Computed values

crystal; symmetry; case; experiment; theory; remark; result
ZrSnGe2O8; Imm2; -; -; r2SCAN; doubtful; "direction-averaged lattice contribution to the thermal conductivity at 300 K 6.638 W m⁻¹ K⁻¹; average lattice thermal conductivity of the isotopically pure crystal at 300 K 6.701 W m⁻¹ K⁻¹"
SrCu; R-3m, No. 166; -3% [0001] uniaxial strain, lateral dimensions fixed; -; r2SCAN; -; "electronic density of states near the Fermi level (within about 0.2 eV) 0.537 states/eV per atom; average vF 5.076 10⁵ m/s; strain energy Es 3.427 meV per atom; uniaxial tensile stress (negative in compression) -1.198 GPa"
Cs2MgI3Cl; Immm, No. 71; -; -; PBEsol; -; static dielectric constant 8.8
ZnCdSSe; Cm, No. 8; +1% biaxial strain parallel to (001); Cd0.5Zn0.5S0.5Se0.5 (wurtzite, P63mc): band gap = 2.45 eV (film, 300 K, optical transmission); PBEsol; -; calculated minimum vertical band gap 1.025 eV
half-Heusler NbFeBi; F-43m, No. 216; -; -; revTPSS; -; atomic volume 18.2 A^3/atom
SnHg3Se2Te2; Fmm2, No. 42; -; -; rSCAN; -; calculated bandgap 0.00 eV
YCuIn; P6_3/mmc, No. 194; -; -; r2SCAN; -; atomic volume 21.5 A^3/atom
MgTiPtCu; F-43m, No. 216; -; -; BLYP; -; "electronic density of states near the Fermi level (within about 0.2 eV) 0.828 states/eV per atom; average vF 3.102 10⁵ m/s"
Lu4Se3O4; Amm2, No. 38; -; -; r2SCAN; -; atomic volume 17.0 A^3/atom
Sr2LiO2Br; R-3m, No. 166; -; -; PBEsol; without LO-TO splitting; highest optical phonon frequency at Γ 794 1/cm
Ti2WCu; P4/mmm, No. 123; using the Ti2WAl cell parameters; -; r2SCAN; -; "⟨dNN⟩ 2.746 Å; mean bond length between the Cu site and its 14 nearest neighbours 2.953 Å"
InGa4AlSb6; P3m1, No. 156; -; -; r2SCAN; -; "lattice constant a 4.391 Å; c lattice constant 21.55 Å; volumetric mass density 5.312 g/cm^3; ⟨dNN⟩ 2.671 Å"
Ag2PdS2; Cmc2_1, No. 36; -; -; r2SCAN; without LO-TO splitting; highest optical phonon frequency at Γ 309 1/cm
Sr3PbO4; Amm2; -; -; r2SCAN+rVV10; -; electron band mass 0.89 mₑ
Mn3Sn; Fm-3m, No. 225; -; Mn3Sn (phase not stated): ordered moment = 3 μB (for Mn, approximate, non-collinear 120 degree order); HSE06; not the ground state; "electronic density of states near the Fermi level (within about 0.2 eV) 0.558 states/eV per atom; spin polarisation near the Fermi level -70.27 %; maximum site-projected spin moment 4.320 μB"
PbGeO4; I4_1md, No. 109; -; -; PET-OMat-S (machine-learned potential); -; atomic volume 12.3 A^3/atom
Pb3ZnS3Se; P3m1, No. 156; -; -; M06-SX; -; calculated bandgap 1.58 eV
Al5Sb3O3; Pmm2, No. 25; -; -; SCAN; -; formation enthalpy -1.22 eV atom⁻¹
CsCl-type nickel monoaluminide; -; under uniaxial strain of +1% in the [110] direction; unstrained NiAl (Pm-3m): volume = 11.96 Å³/atom (diffraction); HSE06; -; atomic volume 11.8 A^3/atom
NiTi; P21/m; +2% uniaxial strain along [100], other dimensions held; -; PBEsol; -; "⟨dNN⟩ 2.526 Å; minimum distance from Ni to its nearest neighbors 2.526 Å; maximum first-shell Ni–neighbour separation r_max 2.941 Å"
HfTiSn2C4; P3m1, No. 156; -; -; r2SCAN+D3(BJ); -; mh* (harmonic average over directions) 0.495 mₑ
MgCdSSe; P3m1; at 6 GPa; -; HSE06@PBE; -; calculated minimum vertical band gap 2.986 eV
LiBiS; P21/m; -; -; rVV10; -; atomic volume 25.2 A^3/atom
AlB3N4; P-4m2, No. 115; -; -; GFN1-xTB (tight binding); -; atomic volume 7.2 A^3/atom
InGaMo2O8; P-3m1, No. 164; -; -; TM; -; atomic volume 16.3 A^3/atom
NaLi3B2F10; C2/m, No. 12; -0.5% biaxial strain parallel to (001); -; BEEF-vdW; -; atomic volume 11.4 A^3/atom
Ru2Pt3; R-3m, No. 166; -; -; optB86b-vdW; -; electronic density of states near the Fermi level (within about 0.2 eV) 1.051 states/eV per atom
NbMoN; P4/nmm, No. 129; -; -; SevenNet-l3i5 (machine-learned potential); -; atomic volume 12.8 A^3/atom
TiZrMo2Si2; I4mm, No. 107; -; -; HSE06; -; atomic volume 16.1 A^3/atom
RbCoSe2; I-4m2; -; -; PET-OMat-S (machine-learned potential); -; "C44 20.33 GPa; νH 0.300; longitudinal wave velocity of the polycrystalline aggregate 3.525 km/s; transverse acoustic velocity vT in polycrystalline form 1.883 km/s; ΘD (elastic) 212.3 K"
rock-salt aluminium nitride; -; -0.5% biaxial strain parallel to (001); "unstrained AlN (P63mc): electron mobility = 426 cm²/(V s); unstrained AlN (wurtzite, P63mc): hole mobility = 14 cm²/(V s) (highest value)"; PBEsol on HSE06 bands with spin–orbit coupling; -; "isotropically averaged electron mobility μe at 300 K 794.4 cm² V⁻¹ s⁻¹; electron mobility (strain-plane average, 300 K) 754.3 cm² V⁻¹ s⁻¹; 300 K electron mobility, perpendicular to the plane of strain 874.6 cm² V⁻¹ s⁻¹; hole mobility μh at 300 K (averaged over directions) 104.4 cm² V⁻¹ s⁻¹; average hole mobility in the strained plane at 300 K 101.4 cm² V⁻¹ s⁻¹; p-type carrier mobility at 300 K, perpendicular to the plane of applied strain 110.3 cm² V⁻¹ s⁻¹"
Hf2RhAu3; P4mm; -; -; LAK; doubtful: it includes the strain energy of another functional's geometry; formation enthalpy -0.63 eV atom⁻¹